Calculated properties

DFT (PBEsol) run on KCaHf2O6 (Cmmm) finished: volume per atom = 13.5 Å³ per atom
rev-vdW-DF2 run on ordered AlSnTe₀.₅Se₀.₅ (P2/m) finished: volume per atom = 30.8 Å³ per atom
DFT (r2SCAN) run on Sr3Ca3As4Bi2 (P-62m) finished: volume per atom = 31.6 Å³ per atom
hybrid DFT (HSE06) run on Ca₂SnO₄ (calcium orthostannate) (Pbam), under biaxial strain of +2% in the (100) plane finished: volume per atom = 13.5 Å³ per atom [experimental value: unstrained Ca2SnO4 (Pbam): volume = 13.02 Å³/atom (diffraction)]
DFT (r2SCAN) run on LaRuPbSi (P2₁/m) finished: volume per atom = 22.4 Å³ per atom
PET-MAD-S 1.6 (machine-learned potential) run on AuVS₂ (R3̄m) finished: volume per atom = 17.3 Å³ per atom [experimental value: AuVS2 (P63/mmc): volume = 16.49 Å³/atom (diffraction)]
r2SCAN-L run on Sc5Ag4Cd (P4/mmm) finished: volume per atom = 20.5 Å³ per atom
hybrid DFT (HSE06) run on Cs₆OTe₂ (P3̄m1), under 0.5 GPa pressure finished: volume per atom = 42.1 Å³ per atom
DFT (r2SCAN) run on Mo₃Ir₂Ni (P6̄m2) finished: volume per atom = 14.3 Å³ per atom
r2SCAN+D3(BJ) run on SnBr₂O₃S₂ (P3₁21) finished: volume per atom = 21.5 Å³ per atom
DFT (PBEsol) run on Cu₃AgZn₂Si₂Te₈ (C2) finished: volume per atom = 26.8 Å³ per atom
PET-OMat-S (machine-learned potential) run on Sn5Se2Te3 (Immm) finished: volume per atom = 30.8 Å³ per atom
PET-OMat-S (machine-learned potential) run on MnTiF₆ (manganese hexafluorotitanate) (P1̄), under biaxial strain of -1% in the (010) plane finished: volume per atom = 15.4 Å³ per atom
HSE12s run on CaCu₂Al (R3̄m) finished: volume per atom = 19.9 Å³ per atom
DFT (r2SCAN) run on Nb₇Co₆ mu phase, under 16 GPa pressure finished: volume per atom = 13.2 Å³ per atom
PET-OMat-S (machine-learned potential) run on niobium gallium carbide MAX phase (P6₃/mmc) finished: volume per atom = 14.8 Å³ per atom